First-principles data

barium orthotitanate (space group I4/mmm)
functional: rigid-ion Morse (force field)
incompressibility: 102 GPa

C2NbV (space group Fd-3m)
functional: PET-OMAD-S (machine-learned potential)
incompressibility: 285 GPa

wurtzite indium nitride (space group P63mc)
functional: r²SCAN+D3(BJ)
incompressibility: 143 GPa
experiment: bulk modulus = 126 GPa (powder)

CdTe2Zn (space group P3m1)
functional: PET-OMat-S (machine-learned potential)
incompressibility: 37 GPa

Ge11Pb (space group P3m1)
functional: GFN1-xTB (tight binding)
incompressibility: 64 GPa

ScTaB4 (space group Pmmm)
functional: MACE-MPA-0 (machine-learned potential)
incompressibility: 259 GPa

Cu (space group Fm-3m)
functional: GFN1-xTB (tight binding)
incompressibility: 72 GPa
experiment: bulk modulus = 140 GPa (fcc)

AlO3Sc (space group Pm-3m)
functional: MACE-MPA-0 (machine-learned potential)
incompressibility: 216 GPa
experiment: AlO3Sc (Pnma): bulk modulus = 218 GPa (isothermal equation of state from diffraction to 5.2 GPa)